DFT-PBE run on BGaP2 (R3m) finished: lowest optical phonon at the zone centre (negative if imaginary) = 127.3 cm⁻¹
DFT (r2SCAN) run on AlGaN2 (R3m), ordered R3m structure with 25% unlike-atom pairs finished: volume = 10.9 Å³ per atom
HSE03 run on hafnium titanate (P21/m) finished: calculated smallest direct gap = 4.258 eV
rSCAN run on AuNi2PtSi2 (P3m1) finished: density of states within about 0.2 eV of the Fermi level = 0.368 states/eV per atom
Tersoff (force field) run on GeSi3 (Fmm2), (100)-plane biaxial strain: +1% finished: energy relative to the unstrained cell = 2.228 meV/atom, mean in-plane stress, positive in tension = 1.600 GPa
DFT-PBEsol run on HgK2O2 (I4/mmm), -1% axial strain in the [110] direction finished: volume = 21.0 Å³ per atom; vs expt.: unstrained HgK2O2 (I4/mmm): volume = 21.42 Å³/atom (diffraction)
DFT (r2SCAN) run on Cu3In2O6Sc (C2/m) finished: formation energy = -1.73 eV per atom
PET-OMat-S (machine-learned potential) run on AgCoZr2 (Amm2), (010)-plane biaxial strain: -1% finished: volume = 18.5 Å³ per atom